{"formula": "Heusler Ni2MnIn", "xc": "r2SCAN+rVV10", "a-axis length [angstrom]": 6.001, "experiment": "a = 6.069 Å (L21, 298 K)"}
{"formula": "berthierite (FeSb2S4)", "xc": "BLYP", "remark": "it relaxed far from the starting structure", "longitudinal sound speed [km/s]": 2.27, "transverse elastic wave velocity [km/s]": 1.40, "Debye temperature T_D [K]": 121, "experiment": "Debye temperature 247 K (orthorhombic berthierite, ceramic, calorimetric, heat capacity below 6 K)"}